orthorhombic C3Nb2W (Amm2, #38) was studied in PET-OMat-S (machine-learned potential) (remark: without LO-TO splitting), where its highest phonon wavenumber at q = 0 (without LO–TO splitting) equals 591 cm-1.
monoclinic AlGaN2 (Cm, #8) (uniaxially strained by +1.5% along [100]) was studied in DFT-r2SCAN (remark: without LO-TO splitting), where its highest phonon wavenumber at q = 0 (without LO–TO splitting) equals 715 cm-1.
Within HISS, InTaO4 (I41/a) (on the lattice of BiTaO4) (remark: without LO-TO splitting) is found to have a highest phonon wavenumber at q = 0 (without LO–TO splitting) of 773 cm-1. As measured, unstrained InTaO4 (P2/c) has a highest zone-centre phonon of 829 cm⁻¹ (powder, Raman scattering).
L12 FeNi3 (Pm-3m, #221) (+2.4% (001) biaxial strain, out-of-plane dimension fixed) was studied in EAM (force field) (remark: without LO-TO splitting), where its highest phonon wavenumber at q = 0 (without LO–TO splitting) equals 283 cm-1.
rhombohedral Au2Ir2Ni (R-3m, #166) was studied in DFT-PBEsol (remark: without LO-TO splitting), where its highest phonon wavenumber at q = 0 (without LO–TO splitting) equals 241 cm-1.
rhombohedral GeIn2Te4 (R-3m, #166) was studied in r2SCAN+rVV10 (remark: without LO-TO splitting), where its highest phonon wavenumber at q = 0 (without LO–TO splitting) equals 163 cm-1.
Within DFT-HSE06, hexagonal CoAl (cobalt aluminide) (P6/mmm, #191) (remark: without LO-TO splitting) is found to have a highest phonon wavenumber at q = 0 (without LO–TO splitting) of 396 cm-1.
Within DFT-PBEsol, rhombohedral Al2AsIn2P3 (R3m, #160) (using the In2Ga2P3As cell parameters) (remark: without LO-TO splitting) is found to have a highest phonon wavenumber at q = 0 (without LO–TO splitting) of 433 cm-1.
orthorhombic BaGeLi2S2Se2 (Fmm2, #42) was studied in PET-OMAD-S (machine-learned potential) (remark: without LO-TO splitting), where its highest phonon wavenumber at q = 0 (without LO–TO splitting) equals 374 cm-1.
Within DFT-PBEsol, tetragonal Hg3SeTe2 (I-4m2, #119) (uniaxially strained by -2.25% along [100]) (remark: without LO-TO splitting) is found to have a highest phonon wavenumber at q = 0 (without LO–TO splitting) of 151 cm-1.
Within PET-OMAD-S (machine-learned potential), Be4SeTe3 (P-4m2) (at 4 GPa) (remark: without LO-TO splitting) is found to have a highest phonon wavenumber at q = 0 (without LO–TO splitting) of 594 cm-1.
Within DFT-r2SCAN, HfSe2 (Pbca) (remark: without LO-TO splitting) is found to have a highest phonon wavenumber at q = 0 (without LO–TO splitting) of 245 cm-1.